{"formula": "CSi₃", "sg": "C2/m", "xc": "DFT-PBEsol", "volume [Å^3/atom]": 14.9}
{"formula": "BaSrZrSnO₆", "sg": "Pmmm", "xc": "DFT-PBEsol", "remark": "doubtful: the cell and its end members may not have kept one structure", "enthalpy of mixing ΔH_mix from the P4/mmm end members Ba₂ZrSnO₆ and Sr₂ZrSnO₆ [meV/atom]": 0.947}
{"formula": "HfTiBrCl₇", "sg": "P1", "xc": "PBE+D3(BJ)", "ρ_calc [g cm⁻³]": 3.457, "mean distance to the closest neighbouring atom [Å]": 2.339, "cell length a [Å]": 6.143, "b lattice parameter [Å]": 6.310, "cell parameter along the c axis [Å]": 7.261, "mean shortest distance from Cl to any other atom [Å]": 2.324}
{"formula": "GeSi2C2Sn", "sg": "Cm", "case": "neutral Ge vacancy, 36-atom cell, from the pure elements", "xc": "LAK", "remark": "doubtful: it includes the strain energy of another functional's geometry", "ΔE_f [eV]": 1.02}
{"formula": "MgPb4SnSe4S2", "sg": "P2/m", "xc": "DFT (LDA)", "volume [Å^3/atom]": 25.7}
{"formula": "BiSb₃Se₆", "case": "neutral Se vacancy (site 1 of 6) in a sheet, 20-site supercell", "xc": "DFT-PBE", "electron affinity [eV]": 4.57}
{"formula": "MgO", "sg": "Fm-3m", "case": "(110) surface, 8.8 Å film", "xc": "DFT (r2SCAN)", "ionisation energy [eV]": 4.85, "expt.": "MgO (Fm-3m): ionisation energy = 9.1 eV (UPS)"}
{"formula": "Li₂NbVF₆", "sg": "R3", "xc": "DFT (r2SCAN)", "remark": "doubtful", "electron band mass [mₑ]": 7.71}
{"formula": "beta-TaNO", "case": "(010) facet, slab thickness = 10.1 Å", "xc": "DFT-PBEsol", "calculated bandgap [eV]": 0.65, "expt.": "bulk TaNO (P21/c): band gap = 2.4 eV (powder, metal-loaded photocatalyst)"}
{"formula": "Ba₂SnS₄", "sg": "P2₁/c", "case": "As-for-S substitution (site 1 of 4), 1 in every 16 substituted", "xc": "HSE06@PBE", "remark": "doubtful", "calculated largest gap near E_F [eV]": 1.343}
{"formula": "Be2Zn3Se2Te3", "sg": "Cm", "case": "neutral Be vacancy (next to 1 Se and 3 Te), 30-atom cell, from the pure elements", "xc": "DFT-PBE", "ΔE_f [eV]": 2.25}
{"formula": "HfTiO₄", "sg": "P-42₁m", "case": "neutral native O interstitial, 24-atom supercell, referenced to the pure elements", "xc": "LAK", "remark": "doubtful: it includes the strain energy of another functional's geometry", "ΔE_f [eV]": 1.54}
{"formula": "Mo₃Se₅S", "case": "two-dimensional (2D) nanosheet", "xc": "PW91", "calculated bandgap [eV]": 1.50}
{"formula": "PtPdSi2", "sg": "Pmn21", "case": "neutral Si vacancy (site 2 of 2), under +1.6% of biaxial strain in the (001) plane (on the ordered crystal's own axes), 32-atom cell, from the pure elements", "xc": "PET-MAD-S 1.6 (machine-learned potential)", "ΔE_f [eV]": 1.06}
{"formula": "Hf2ZrTiO8", "sg": "I-42m", "case": "neutral O vacancy (4-fold site), 24-atom cell", "xc": "HSEsol", "calculated largest gap near E_F [eV]": 3.069, "calculated E_gap (HOMO-LUMO) [eV]": 1.657}
{"formula": "HfSi2N4", "sg": "R3m", "xc": "DFT-PBEsol", "calculated bandgap [eV]": 2.40}
{"formula": "CdO", "sg": "F-43m", "case": "(110) surface, 5.4 Å film", "xc": "DFT-PBE", "electron affinity [eV]": 4.72}
{"formula": "Au₂CdInSn", "sg": "P-6m2", "xc": "DFT-PBEsol", "cell length a [Å]": 4.393, "cell parameter along the c axis [Å]": 13.36}
{"formula": "Pd₂GeSi", "sg": "Pmn2₁", "case": "In-for-Ge substitution, 25% In doping", "xc": "rev-vdW-DF2", "N(E) within ~0.4 eV of E_F [states/eV per atom]": 0.276}
{"formula": "tetragonal perovskite BaTiO₃", "case": "neutral native O interstitial, 30-atom supercell, referenced to the pure elements", "xc": "DFT (r2SCAN)", "remark": "doubtful: it includes the strain energy of another functional's geometry", "ΔE_f [eV]": 2.08}
{"formula": "Mg₂SnGeO₆", "sg": "R3", "xc": "DFT-PBEsol", "mean electronic dielectric constant ε_∞": 4.075, "direction-averaged n(0)": 2.019, "birefringence n_∥ − n_⊥ relative to the optic axis": 0.013}
{"formula": "PdAu₂", "sg": "I4/mmm", "case": "(001) facet, slab thickness = 11.8 Å", "xc": "DFT (LDA)", "work function [eV]": 5.65}
{"formula": "α-GeSe", "sg": "Pnma", "case": "sheet, 1 layer", "xc": "DFT (LDA)", "ionisation energy [eV]": 4.79, "expt.": "GeSe (orthorhombic (GeS-type, Pnma)): ionisation energy = 5.47 eV (photoemission)"}
{"formula": "In₂AlSb₃", "sg": "I-4m2", "case": "(100) facet, slab thickness = 6.8 Å", "xc": "PET-OMat-S (machine-learned potential)", "surface energy [J m-2]": 0.42}
{"formula": "TaVSn₂S₈", "case": "two-dimensional (2D) nanosheet", "xc": "WC", "remark": "doubtful: it includes the strain energy of another functional's geometry", "ΔE_mix vs. isostructural 2D VSnS₄ and 2D TaSnS₄ [meV/atom]": -11.79}
{"formula": "GaAl2P3", "sg": "P1", "case": "Zn substituting for Al (site 2 of 4), 1 in 8", "xc": "PW91", "remark": "doubtful: it includes the strain energy of another functional's geometry", "substitution energy E_sub [eV]": 1.53}
{"formula": "Ag2Au3In5", "sg": "Pm", "xc": "DFT (LDA)", "E_f [eV per atom]": -0.10}
{"formula": "Al₂AsSb", "sg": "P3m1", "case": "neutral As on the Al site (site 6 of 6), 48-atom supercell, referenced to the pure elements", "xc": "r²SCAN+D4", "remark": "doubtful: it includes the strain energy of another functional's geometry", "ΔE_f [eV]": 1.74}
{"formula": "TaSi₃C₂Ge₂", "sg": "Pm", "case": "B-for-C substitution (4-fold site), 12.5% B doping", "xc": "DFT-PBE", "N(E) within ~0.4 eV of E_F [states/eV per atom]": 0.294}
{"formula": "ZrMo₃Te₈", "sg": "Pm", "case": "Br-for-Te substitution (site 3 of 8), 1 in every 16 substituted", "xc": "r²SCAN+D3(BJ)", "substitution energy E_sub [eV]": -0.59}
{"formula": "ThB6", "sg": "Pm-3m", "case": "(311) surface, 6.2 Å film", "xc": "r²SCAN+D4", "surface energy [J m-2]": 2.46}
{"formula": "K₃Sb", "sg": "P6₃/mmc", "case": "(0001) facet, slab thickness = 21.4 Å", "xc": "HSE06@PBE", "calculated minimum direct band gap [eV]": 1.031, "expt.": "K3Sb (hexagonal, P63/mmc): band gap = 1.1 eV (n-type photocathode)"}